In experiments on CoNi (alloy, Fm-3m), the saturation moment per atom is 1.235 μB (magnetic induction). Calculations on CoNi (No. 221) with PBEsol yield a net magnetization of 1.1 μ_B/atom.